With GGA-PBEsol, we obtain for rhombohedral Ti-Al-Nb-Co compound TiAl₂NbCo₈ (R3m, no. 160) a net moment of 0.47 μB per atom.
With PET-MAD-S 1.6 (machine-learned potential), we obtain for HfZrSi2S8 (P422) an energy of formation of -1.07 eV per atom.
Calculations on ZrNb2N3 (C2/m) with r²SCAN yield a density of 7.833 g/cm³, a mean distance to the nearest neighbour of 2.202 Å, a lattice constant a of 13.82 Å, a lattice constant b of 3.142 Å, a lattice constant c of 6.326 Å and a β of the conventional cell of 99.96 °.
Calculations on rhombohedral KLiTa₂O₆ (potassium lithium tantalum oxide) (R3, no. 146) (at 9 GPa) with GGA-PBEsol (remark: doubtful) yield a mean electron mass of 0.78 electron masses.
Calculations on orthorhombic ordered TiSe₀.₅S₀.₅ (Pmm2, no. 25) (+2.4% biaxial strain in the (010) plane) with SevenNet-l3i5 (machine-learned potential) yield a volume of 16.9 Å³ per atom.
With PET-OMat-S (machine-learned potential), we obtain for HfZr (P-6m2) (+3% biaxial strain in the (0001) plane, other dimensions held) a lowest optical phonon at the zone centre (negative if imaginary) of 79.22 cm⁻¹.
With GGA-PBEsol, we obtain for WCoGe (P-62m) (no spin) a density of states within about 0.4 eV of the Fermi level of 1.139 states/eV per atom.
With GGA-PBEsol, we obtain for BaMgBiCl (P4/nmm) a density of 4.761 g/cm³, a mean distance to the nearest neighbour of 2.733 Å, a lattice constant a of 5.654 Å, a lattice constant c of 8.862 Å and a mean distance from the Bi site to its 4 nearest neighbours of 3.028 Å.
With HSE, we obtain for a two-dimensional crystal of SnGeSb₄Te₈ a calculated band gap of 0.81 eV.
Calculations on Ge2N2O (Cmc21) (+0.5% biaxial strain in the (001) plane) with PBE0@PBE yield a calculated smallest direct gap of 5.064 eV.
Calculations on wurtzite gallium arsenide (P6₃mc, no. 186) with HSE yield a calculated smallest direct gap of 0.970 eV. Experiment gives GaAs (F-43m) a band gap of 1.42 eV (300 K).
With HSE, we obtain for monoclinic YSc₄GaN₆ (yttrium scandium gallium nitride) (Cm, no. 8) a calculated smallest direct gap of 1.476 eV.
With GFN1-xTB (tight binding), we obtain for SnSi5 (P3m1) a volume of 23.4 Å³ per atom.
Calculations on tetragonal Mn-Fe-Ni compound MnFeNi₆ (P4/mmm, no. 123) with RPBE yield a volume of 11.6 Å³ per atom.
With PBE+D3(BJ), we obtain for orthorhombic AuAlSe₂ (gold aluminum selenide) (Pmn2₁, no. 31) (+1.2% uniaxial strain along [100]) a hole mass (harmonic mean over directions) of 0.264 m_e, an energy relative to the unstrained cell of 0.754 meV/atom and a uniaxial stress, positive in tension of 0.867 GPa.
With GGA-PBEsol, we obtain for MnFePtNi (Pmm2) (-1.5% biaxial strain in the (001) plane) a net moment of 0.00 μB per atom.
With PET-MAD-S 1.6 (machine-learned potential), we obtain for monoclinic ordered Sn₀.₅Ge₀.₂₅Si₀.₂₅ (C2/m, no. 12) (+1.5% biaxial strain in the (100) plane) a volume of 28.3 Å³ per atom.
Calculations on tetragonal Sr-Al compound SrAl₄ (I4/mmm, no. 139) (+0.8% biaxial strain in the (100) plane) with PET-MAD-S 1.6 (machine-learned potential) yield an energy relative to the unstrained cell of 0.816 meV/atom and a mean in-plane stress, positive in tension of 0.777 GPa.
Calculations on LiTaO3 (R-3c) (-0.75% uniaxial strain along [1-100]) with GGA-PBEsol yield an energy relative to the unstrained cell of 0.439 meV/atom and a uniaxial stress, positive in tension of -1.817 GPa.
Calculations on a two-dimensional crystal of vanadium diselenide (+1% uniaxial strain along a shortest lattice vector) with GGA-PBEsol (remark: not the ground state; doubtful) yield a net moment of 0.10 μB per atom.
With SevenNet-0 (machine-learned potential), we obtain for MnFeCo (P3m1) an energy of formation of -0.06 eV per atom.
With GGA-PBE, we obtain for rhombohedral MgCdSn₂O₆ (magnesium cadmium tin oxide) (R3, no. 146) (+2% biaxial strain in the (0001) plane, other dimensions held) a calculated band gap of 1.45 eV.
With PET-OMAD-S (machine-learned potential), we obtain for orthorhombic HfW₂TiO₈ (hafnium tungsten titanium oxide) (Cmm2, no. 35) (-0.75% biaxial strain in the (001) plane) a volume of 11.3 Å³ per atom.
Calculations on a two-dimensional crystal of carbon (+0.5% uniaxial strain in its plane, at right angles to a shortest lattice vector) with LDA yield a lowest optical phonon at the zone centre (negative if imaginary) of 894.1 cm⁻¹.
Calculations on Ga4Sb3As (P-43m) with GGA-PBEsol (remark: doubtful) yield a density of states within about 0.2 eV of the Fermi level of 0.023 states/eV per atom.
Calculations on cubic Ba₂ZrRuO₆ (barium zirconium ruthenium oxide) (Fm3̄m, no. 225) with r²SCAN yield a density of states within about 0.2 eV of the Fermi level of 0.256 states/eV per atom, a spin polarisation near the Fermi level of -100 % and a largest spin moment on one atom of 1.139 μB.
Calculations on rock-salt lithium chloride with PBEsol+D3(BJ) yield a calculated smallest direct gap of 6.640 eV. As measured, LiCl (Fm-3m) has an optical gap of 8.6 eV (lowest absorption peak).
With GGA-PBE, we obtain for orthorhombic In₃Sb₂As (C222₁, no. 20) a density of 5.384 g/cm³, a mean distance to the nearest neighbour of 2.755 Å, a lattice constant a of 6.493 Å, a lattice constant b of 19.40 Å and a lattice constant c of 6.494 Å.
Calculations on a two-dimensional crystal of tin telluride (-1.5% uniaxial strain in its plane, at right angles to a shortest lattice vector) with GGA-PBEsol (remark: doubtful: the k-points may have missed a band edge, or a crossing of bands) yield an ionization potential of 3.92 eV.
With GGA-PBEsol, we obtain for rhombohedral Cd₂SiGeO₆ (R3̄, no. 148) a hole mass (harmonic mean over directions) of 1.867 m_e.
Calculations on monoclinic CoMnSb₂As₂ (Pm, no. 6) with MACE-MPA-0 (machine-learned potential) yield a bulk modulus of 65 GPa.
With GGA-PBEsol, we obtain for trigonal Ge₂Si (P3m1, no. 156) a volume of 21.9 Å³ per atom.